{"formula": "NaAg3Te", "sg": "P-3", "xc": "r2SCAN+rVV10", "energy of formation [eV per atom]": -0.27}
{"formula": "Li2EuIrIn2", "sg": "Cmcm", "xc": "r2SCAN", "energy of formation [eV per atom]": -0.35}
{"formula": "lithium bicarbonate", "sg": "Cc", "xc": "HSE06", "energy of formation [eV per atom]": -1.57}
{"formula": "Rh3Sn", "sg": "I4/mmm", "xc": "PBE", "energy of formation [eV per atom]": -0.24}
{"formula": "TmPaTc2", "sg": "Fm-3m", "xc": "r2SCAN", "energy of formation [eV per atom]": -0.24}
{"formula": "K2O", "sg": "P4/n", "case": "no spin", "expt.": "K2O (antifluorite, Fm-3m): formation enthalpy -363.2 kJ/mol (298 K)", "xc": "r2SCAN", "energy of formation [eV per atom]": -1.14}
{"formula": "Cu3TaSe2S2", "sg": "P-4m2", "xc": "PBE", "energy of formation [eV per atom]": -0.58}
{"formula": "Cs3Rb2Br2Cl3", "sg": "I4/mmm", "xc": "r2SCAN+rVV10", "energy of formation [eV per atom]": -2.17}
{"formula": "Si6O11Cl2", "sg": "Fmm2", "xc": "PBE", "energy of formation [eV per atom]": -2.57}
{"formula": "RbLa2F7", "sg": "P-3m1", "xc": "r2SCAN+rVV10", "energy of formation [eV per atom]": -4.17}
{"formula": "Mn2Si", "sg": "P-3m1", "xc": "PBE", "energy of formation [eV per atom]": -0.31}
{"formula": "LiCoGe2O6", "sg": "P1", "xc": "r2SCAN+U", "energy of formation [eV per atom]": -1.76}
{"formula": "NbSiAs", "sg": "P4/nmm", "xc": "PBE", "energy of formation [eV per atom]": -0.60}
{"formula": "MgAu2Cl4", "sg": "C2/m", "xc": "r2SCAN+rVV10", "energy of formation [eV per atom]": -1.08}
{"formula": "KC3F", "sg": "P-3m1", "xc": "r2SCAN+rVV10", "energy of formation [eV per atom]": -1.11}
{"formula": "Zr5CuSi3", "sg": "P63/mcm", "xc": "r2SCAN", "energy of formation [eV per atom]": -0.71}
{"formula": "YAu2", "sg": "I4/mmm", "expt.": "formation enthalpy -0.8768 eV/atom (high-temperature direct synthesis calorimetry)", "xc": "r2SCAN", "energy of formation [eV per atom]": -0.92}
{"formula": "Nb3NiB3", "sg": "Cmcm", "xc": "PBE", "energy of formation [eV per atom]": -0.69}
{"formula": "Ir3Se5I", "sg": "Cm", "xc": "r2SCAN+D4", "energy of formation [eV per atom]": -0.32}
{"formula": "BaFeON", "sg": "I212121", "xc": "r2SCAN+rVV10", "energy of formation [eV per atom]": -1.37}
{"formula": "CsMn2Zn2As3", "sg": "P4mm", "xc": "r2SCAN+rVV10", "energy of formation [eV per atom]": -0.49}
{"formula": "YB3", "sg": "P4/mbm", "xc": "PBE", "energy of formation [eV per atom]": -0.44}
{"formula": "sodium triborate", "sg": "Fdd2", "expt.": "NaB3O5 (monoclinic, P21/c): formation enthalpy -2299.1 kJ/mol, or -2.6476 eV/atom (298 K)", "xc": "PBE", "energy of formation [eV per atom]": -2.30}
{"formula": "PbNiF8", "sg": "P-1", "xc": "PBE", "energy of formation [eV per atom]": -1.58}
{"formula": "Ba3SnO", "sg": "I4/mcm", "xc": "r2SCAN", "energy of formation [eV per atom]": -1.62}
{"formula": "Tl2HgBr4", "sg": "Pbam", "xc": "r2SCAN+rVV10", "energy of formation [eV per atom]": -0.77}
{"formula": "Y2CuTiO6", "sg": "P-6m2", "xc": "r2SCAN+U", "energy of formation [eV per atom]": -3.01}
{"formula": "KTcCl3", "sg": "C2/c", "xc": "r2SCAN+rVV10", "energy of formation [eV per atom]": -1.48}
{"formula": "LiAuI4", "sg": "P21/c", "xc": "optB86b-vdW", "energy of formation [eV per atom]": -0.44}
{"formula": "La2MgMnNi8", "sg": "I-42d", "xc": "r2SCAN", "energy of formation [eV per atom]": -0.22}
{"formula": "TiP2O7", "sg": "R-3", "xc": "r2SCAN+rVV10", "energy of formation [eV per atom]": -2.70}
{"formula": "ThTc2Ru2B4", "sg": "P42", "xc": "r2SCAN", "energy of formation [eV per atom]": -0.49}